DFT results

formula, symmetry, case, theory, remark, result, measured
InAl3PSbAs2, Amm2, -, DFT (PBE), -, atomic volume 25.8 A^3/atom, -
Li6CoCl8, Fm-3m, -, DFT (PBE), -, maximum spin magnetic moment on a single atom 2.484 μ_B, -
ReWTe₄, P-6m2, -, r2SCAN meta-GGA, -, average DOS within approximately ±0.2 eV of the Fermi level 0.514 states/eV per atom, -
HgCd₄S₅, Imm2, +2% isotropic strain within the (001) plane, DFT-LDA, -, electron effective mass 0.06 m_0, -
phosphorus(V) fluoride, P6₃/mmc, under +4.5% shear between [1-100] and [0001], r²SCAN+D3(BJ), doubtful, mh* (harmonic average over directions) 8.182 m_0, -
rock-salt NbC, Fm-3m, at 4.5 GPa, optB88-vdW, -, average DOS within approximately ±0.2 eV of the Fermi level 0.375 states/eV per atom; average vF 7.892 10⁵ m/s, -
Cr₃TiO₆, R3, -, DFT (PBEsol), -, lowest Γ-point phonon frequency excluding acoustic modes (imaginary reported as negative) 194.0 cm-1, -
Al₂Ga, P-3m1, +3% uniaxial strain parallel to [0001], PBEsol+SOC, -, average DOS within approximately ±0.2 eV of the Fermi level 0.387 states/eV per atom; average vF 14.28 10⁵ m/s, -
In₂CuAgSe₄, Ama2, -, r2SCAN meta-GGA, doubtful: it includes the strain energy of another functional's geometry, formation energy -0.49 eV atom⁻¹, -
iron monosilicide, Fm-3m, -, DFT-LDA, not the ground state; doubtful, atomic volume 12.0 A^3/atom, -
cadmium(II) oxide, P4/nmm, -, r2SCAN meta-GGA, doubtful, average DOS within approximately ±0.2 eV of the Fermi level 0.087 states/eV per atom, -
TiCsBr₃, P6₃/mmc, -, DFT (PBEsol), -, theoretical Eg 0.00 eV, -
TiVHf₂O₈, P-4m2, -, DFT (PBEsol), -, maximum spin magnetic moment on a single atom 1.033 μ_B, -
SnSi₅C₂, Cm, +3% isotropic strain within the (001) plane, DFT (PBE), -, atomic volume 17.3 A^3/atom, -
Al₂GaYN₄, P3m1, -, revPBE, -, theoretical Eg 2.04 eV, -
AlNb₄C₃ MAX phase, -, -0.75% isotropic strain within the (11-20) plane, r2SCAN meta-GGA, -, strain perpendicular to the (11-20) plane 0.455 %, -
silver indium diselenide, P4/mmm, -, DFT (PBE), -, average DOS within approximately ±0.2 eV of the Fermi level 0.417 states/eV per atom, -
W₂CdZnO₈, P2, -1.6% uniaxial strain parallel to [100], DFT (PBE), doubtful, electron effective mass 1.73 m_0, -
Ta2SiGe, Pmm2, +1% uniaxial strain along [010], DFT (PBE), -, average DOS within approximately ±0.2 eV of the Fermi level 0.361 states/eV per atom; average vF 6.884 10⁵ m/s, -
ZrPCl, P3m1, +2.4% isotropic strain within the (0001) plane, r²SCAN+rVV10, -, theoretical Eg 2.07 eV, -
In₃PAs₂, C222, -, DFT (PBEsol), -, formation energy -0.19 eV atom⁻¹, -
Al₅GaAs₆, Pmm2, "uniaxial ε_[010] = +2%, ε⊥ = 0", DFT-LDA, -, mh* (harmonic average over directions) 0.191 m_0, -
2H delafossite copper indium oxide, -, under +1.2% shear between [11-20] and [0001], DFT (PBE), -, ⟨dNN⟩ 1.937 Å; distance from indium to the closest atom in its first coordination shell 2.212 Å; longest In–neighbour distance in the first coordination sphere 2.214 Å, -
AlB3N4, Imm2, at 1 GPa, r²SCAN+rVV10, -, atomic volume 9.6 A^3/atom, -
Ni₃VSi₄, Pm, -, r2SCAN meta-GGA, -, average DOS within approximately ±0.2 eV of the Fermi level 0.411 states/eV per atom, -
ZnMgO₂, Pmm2, -, rigid-ion Morse (force field), -, atomic volume 11.9 A^3/atom, -
MnP-type nickel monosilicide, Pnma, +2% isotropic strain within the (001) plane, rev-vdW-DF2, -, average DOS within approximately ±0.2 eV of the Fermi level 0.261 states/eV per atom, -
Fe₂InAgTe₄, I-42m, -0.75% isotropic strain within the (001) plane, DFT (PBEsol), -, lattice parameter a 6.094 Å; cell length c 12.36 Å; volumetric mass density 6.115 g/cc; strain perpendicular to the (001) plane 1.151 %, -
Pt₃IrSi₄, Pm, -, MACE-MPA-0 (machine-learned potential), -, formation energy -0.71 eV atom⁻¹, -
Mg₂STe, P6₃mc, -, PBEsol+D3(BJ), without LO-TO splitting, highest-frequency Γ mode without LO–TO splitting 396 cm-1, -
boron antimonide, P-6m2, -, DFT-LDA, -, atomic volume 21.6 A^3/atom, -
wurtzite aluminum arsenide, -, +3.6% isotropic strain within the (10-10) plane, DFT (PBEsol), -, atomic volume 24.0 A^3/atom, unstrained AlAs (F-43m): volume = 22.67 Å³/atom (diffraction)